Simulation summary

Q: What does PBEsol give for In₅N₃As₂ in R3m?
A: The atomic volume is 19.9 Å^3/atom.

Task: estimate the rVV10 result for Nb₂Se in P4/nmm.
Answer: atomic volume 19.8 Å^3/atom
Measurements on Nb2Se (C2/m) find a volume of 18.51 Å³/atom (diffraction).

Task: estimate the PET-OMat-S (machine-learned potential) result for PtSnS₄ in Imma.
Answer: atomic volume 23.0 Å^3/atom

Q: What does PBEsol give for Ge4SnSe2Te3 in R-3m?
A: The atomic volume is 25.0 Å^3/atom.

Q: What does PBEsol give for NbNiGe in P4/nmm?
A: The atomic volume is 14.0 Å^3/atom.

Q: What does PBEsol give for Cr₃Te₂Se₂ in C2/m?
A: The atomic volume is 21.4 Å^3/atom.

Task: estimate the r²SCAN result for ordered InP₀.₂₅Sb₀.₇₅ in R3m (ε_[0001] = -1.5%, uniaxial).
Answer: atomic volume 32.5 Å^3/atom

Q: What does MACE-MPA-0 (machine-learned potential) give for LaNbVSi2C in P4/mmm (at 10 GPa)?
A: The atomic volume is 15.8 Å^3/atom.

Task: estimate the r²SCAN result for cubic SnK₂Cl₆ in Fm3̄m ((001) biaxial strain, ε = +2%).
Answer: atomic volume 28.3 Å^3/atom
When unstrained SnK2Cl6 (Fm-3m) is measured, the volume is 27.45 Å³/atom (diffraction).

Task: estimate the r²SCAN result for CuY₂Ge₆ in Amm2 (ε_[010] = -2%, uniaxial).
Answer: atomic volume 19.2 Å^3/atom

Task: estimate the PBEsol result for ordered InP₀.₂₅As₀.₂₅Sb₀.₅ in Aem2.
Answer: atomic volume 30.5 Å^3/atom

Task: estimate the BEEF-vdW result for TaB₁₂ in Fm3̄m.
Answer: atomic volume 7.6 Å^3/atom

Task: estimate the HSE06 result for ordered Cd₀.₈₇₅Hg₀.₁₂₅S₀.₇₅Se₀.₂₅ in P3m1.
Answer: atomic volume 26.5 Å^3/atom

Task: estimate the PBEsol result for Co₂ZrGe₃ in I4/mmm ((001) biaxial strain, ε = -1%).
Answer: atomic volume 14.8 Å^3/atom

Q: What does PBEsol give for CdAg₂SiS₂Se₂ in C2 ((001) biaxial strain, ε = +0.8%)?
A: The atomic volume is 23.3 Å^3/atom.

Q: What does PET-OMat-S (machine-learned potential) give for half-Heusler MnNiSb ((001) biaxial strain, ε = +2.25%)?
A: The atomic volume is 17.7 Å^3/atom.
Experimentally, unstrained MnNiSb (F-43m) has a volume of 17.23 Å³/atom (diffraction).

Task: estimate the PBEsol result for Mo₁₃Nb₂Ta in P4/mmm.
Answer: atomic volume 15.7 Å^3/atom

Q: What does SevenNet-l3i5 (machine-learned potential) give for Ca2MgZnN in P4/mmm?
A: The atomic volume is 20.3 Å^3/atom.

Task: estimate the PBEsol result for Al₅Cr in P6̄2m.
Answer: atomic volume 14.6 Å^3/atom

Task: estimate the r2SCAN+D3(BJ) result for C₆H₁₄Cl₄CoAs₂ in P2₁/c.
Answer: atomic volume 11.7 Å^3/atom

Q: What does r²SCAN give for Cu₃Au₄Co in Pmmm?
A: The atomic volume is 14.6 Å^3/atom.

Q: What does PET-OMAD-S+D3(BJ) (machine-learned potential) give for AuRbSe in Cmcm?
A: The atomic volume is 28.6 Å^3/atom.
Experimentally, AuRbSe (Cmcm) has a volume of 31.76 Å³/atom (diffraction).

Q: What does r2SCAN+D3(BJ) give for ordered Hf₀.₆Ti₀.₄Se₁.₄Te₀.₆ in P3m1?
A: The atomic volume is 25.4 Å^3/atom.

Q: What does PBEsol give for Au₂Ti in I4/mmm ((110) biaxial strain, ε = +1.5%)?
A: The atomic volume is 16.9 Å^3/atom.
Experimentally, unstrained Au2Ti (I4/mmm) has a volume of 16.74 Å³/atom (diffraction).